Simulation summary

We ran r2SCAN meta-GGA on orthorhombic SnCSi2O8 in Imm2, No. 44 (at 5 gigapascals) and found that its directional harmonic mean hole mass ⟨1/mh*⟩⁻¹ is 2.158 m₀.

We ran DFT (PBEsol) on orthorhombic Zr2NbGeO8 in Pmm2, No. 25 and found that its atomic volume is 11 Å³ per atom.

When monoclinic Na3HF2 in C2/m, No. 12 (+0.8% uniaxial strain parallel to [100]) is calculated with PET-OMAD-S (machine-learned potential), the atomic volume is 13 Å³ per atom.

When rhombohedral ordered In0.4Ga0.6N in R-3m, No. 166 is calculated with DFT (PBEsol), the calculated band gap Eg is 0.4 eV. Measurements on In0.4Ga0.6N (alloy, P63mc) find a band gap of 2.05 eV (film, optical transmission).

We ran r2SCAN meta-GGA on rhombohedral manganous oxide in R-3m, No. 166 ((0001) plane strained biaxially by -1.5%, remaining dimensions unchanged) and found that its directional harmonic mean hole mass ⟨1/mh*⟩⁻¹ is 0.817 m₀ and its largest atomic spin magnetic moment is 4.408 μ_B. Experiment gives unstrained MnO (NaCl type, rhombohedrally distorted, R-3m) an ordered moment of 4.7 μB (for Mn).

When ZrN in P63/mmc (+2.25% biaxial strain in the (10-10) plane) is calculated with DFT (PBE), the unit-cell parameter c is 5.619 Å, the ρ_calc is 6.971 g/cm^3, the nearest-neighbor distance averaged over all atoms is 2.292 Å, the distance from nitrogen to the closest atom in its first coordination shell is 2.292 Å, the longest N–X distance (X = first-shell neighbor) is 2.343 Å and the out-of-plane strain ε⊥ for the (10-10) orientation is -1.213 %. Measurements on unstrained ZrN (phase not stated) find a density of 7.09 g/cm³ (cubic).

We ran PBE+D4 on Au2O3 in Fdd2 and found that its directional harmonic mean hole mass ⟨1/mh*⟩⁻¹ is 2.058 m₀.

We ran DFT (PBEsol) on GaYBN3 in P3m1 and found that its directional harmonic mean hole mass ⟨1/mh*⟩⁻¹ is 0.621 m₀.

We ran PW91 on orthorhombic ordered MgS0.5Se0.5 in Ima2, No. 46 and found that its calculated band gap Eg is 2.7 eV.

We ran SCAN on tetragonal Co2YGe2 in I4/mmm, No. 139 and found that its atomic volume is 15 Å³ per atom.

When tetragonal barium ferroniobate in P4/mmm, No. 123 is calculated with DFT (PBEsol) (remark: not the ground state), the single-crystal elastic constant C13 is 88.78 GPa, the single-crystal elastic constant C33 is 157.5 GPa, the single-crystal elastic constant C44 is 95.76 GPa, the largest atomic spin magnetic moment is 3.088 μ_B, the Poisson's ratio from the Hill-averaged bulk and shear moduli is 0.237 and the longitudinal wave speed cL in a polycrystal is 6.230 km s⁻¹.

When rhombohedral Au3Rb3Sb2 in R-3m, No. 166 is calculated with MS2, the calculated minimum direct energy gap is 1.308 eV.

We ran DFT (PBEsol) on orthorhombic ordered Ta0.5Nb0.5P in Imm2, No. 44 ([010] axis strained by +1%, remaining dimensions unchanged) and found that its nearest-neighbor distance averaged over all atoms is 2.521 Å, its distance from phosphorus to the closest atom in its first coordination shell is 2.518 Å and its longest P–X distance (X = first-shell neighbor) is 2.533 Å.

We ran r²SCAN+rVV10 on IrMoO4 in Cmmm (at 20 GPa) (remark: not the ground state) and found that its magnetic moment is 0.2 Bohr magnetons per atom.

We ran DFT (PBE) on orthorhombic RuWP2 in Pmn21, No. 31 and found that its average DOS within approximately ±0.2 eV of the Fermi level is 0.610 states/eV per atom.

When HfPtSe4 in P2/m (-1.5% biaxial strain in the (100) plane) is calculated with PBE+D3(BJ), the strain energy per atom is 3.824 meV per atom and the average in-plane normal stress (+ tensile, − compressive) is -1.735 GPa.

We ran DFT (PBE) on BaPbO3 in Imma (+2.4% biaxial strain in the (001) plane) and found that its unit-cell edge length a is 6.280 Å, its b-axis lattice constant is 8.886 Å, its unit-cell parameter c is 6.115 Å, its ρ_calc is 7.641 g/cm^3, its nearest-neighbor distance averaged over all atoms is 2.329 Å and its distance from oxygen to the closest atom in its first coordination shell is 2.223 Å. In the lab, BaPbO3 (orthorhombic distorted perovskite, Imma) shows a = 6.02, b = 6.063, c = 8.501 Å (ceramic, 300 K, Ibmm setting, X-ray powder diffraction, on the paper's own axes). In the lab, unstrained BaPbO3 (perovskite, Pm-3m) shows a density of 8.3 g/cm³.

When perovskite lanthanum lutetium oxide ([010] axis strained by +3%, remaining dimensions unchanged) is calculated with DFT (PBE), the nearest-neighbor distance averaged over all atoms is 2.259 Å, the distance from lutetium to the closest atom in its first coordination shell is 2.204 Å and the longest Lu–X distance (X = first-shell neighbor) is 2.294 Å.

We ran MACE-MPA-0 (machine-learned potential) on orthorhombic ordered CoGe0.5Si0.5 in Pmn21, No. 31 and found that its atomic volume is 12 Å³ per atom.

When trigonal Al2W3Ta3C4 in P-3m1, No. 164 is calculated with DFT-LDA, the average DOS within approximately ±0.4 eV of the Fermi level is 0.461 states/eV per atom.

We ran DFT (PBE) on α-cristobalite silicon(IV) oxide in P41212, No. 92 ((001)-plane biaxial strain: -1.2%) and found that its atomic volume is 15 Å³ per atom. In experiments on unstrained SiO2 (P41212), the volume is 14.27 Å³/atom (diffraction).

When orthorhombic ordered Ta0.5Nb0.5O2 in Pmmm, No. 47 ([010] axis strained by +1%, remaining dimensions unchanged) is calculated with r2SCAN meta-GGA, the nearest-neighbor distance averaged over all atoms is 2.014 Å, the distance from niobium to the closest atom in its first coordination shell is 2.014 Å and the longest Nb–X distance (X = first-shell neighbor) is 2.098 Å.

When monoclinic ordered Ge0.75Si1.25C in Pm, No. 6 ((100)-plane biaxial strain: +0.8%) is calculated with DFT (PBE), the average DOS within approximately ±0.4 eV of the Fermi level is 0.178 states/eV per atom and the average in-plane normal stress (+ tensile, − compressive) is 1.262 GPa.

When trigonal ordered AlP0.5As0.5 in P3m1, No. 156 is calculated with DFT (PBEsol), the atomic volume is 22 Å³ per atom.